Calculations on O8Ti3Zr (C222) (+2.4% biaxial strain in the (010) plane, other dimensions held) with GFN1-xTB (tight binding) (remark: doubtful) yield a conduction-band effective mass of 1.44 m₀.
Calculations on cubic CaO3Zr (at 1.5 GPa) with DFT (r2SCAN) yield a conduction-band effective mass of 0.52 m₀.
Calculations on GeHfIn2O7 (Cm) with DFT (PBE) yield a conduction-band effective mass of 0.37 m₀.
With DFT (PBEsol), we obtain for NbO5Ta (P21/m) a conduction-band effective mass of 0.56 m₀.
With PBEsol+D3(BJ), we obtain for CsLiN2Sn (P-4m2) (+1% biaxial strain in the (001) plane, other dimensions held) a conduction-band effective mass of 0.21 m₀.
With DFT (PBE), we obtain for CdSe4Zn3 (Pmm2) (+1.2% biaxial strain in the (100) plane) a conduction-band effective mass of 0.08 m₀.
With MS2, we obtain for cubic Li3Bi (Fm-3m) a conduction-band effective mass of 0.34 m₀.
Calculations on MoSe6Te2W3 (Pmm2) with DFT (r2SCAN) (remark: doubtful: the k-points may have missed a band edge, or a crossing of bands) yield a conduction-band effective mass of 0.64 m₀.
Experiment gives O3SrTi (Pm-3m) an electron mass of 1.5 mₑ (a cyclotron mass, at a low temperature, by quantum oscillations, on electron-doped single crystals). With DFT (PBE), we obtain for O3SrTi (Pm-3m) (on the lattice of SrHfO3) (remark: doubtful) a conduction-band effective mass of 0.68 m₀.
With DFT (PBE), we obtain for Cl3PSr3 (Pm-3m) a conduction-band effective mass of 0.43 m₀.
With GLLB-SC, we obtain for As2GeK2 (Ibam) (+3% biaxial strain in the (001) plane) (remark: doubtful) a conduction-band effective mass of 1.31 m₀.
With DFT (PBEsol), we obtain for HfO8TiZr2 (I-42m) (+2% biaxial strain in the (100) plane) a conduction-band effective mass of 2.92 m₀.
Calculations on Al2BiO6Sc (R3) (+0.8% uniaxial strain along [1-100]) with DFT (PBE) yield a conduction-band effective mass of 0.64 m₀.
With DFT (r2SCAN), we obtain for GaIn2N4Y (Pm) (+2% uniaxial strain along [001], other dimensions held) a conduction-band effective mass of 0.13 m₀.
With DFT (PBEsol), we obtain for Sc3AlN4 (P-43m) (+1.5% uniaxial strain along [110]) a conduction-band effective mass of 0.49 m₀.
Calculations on AlIn2N4Y (Pm) with DFT (r2SCAN) yield a conduction-band effective mass of 0.17 m₀.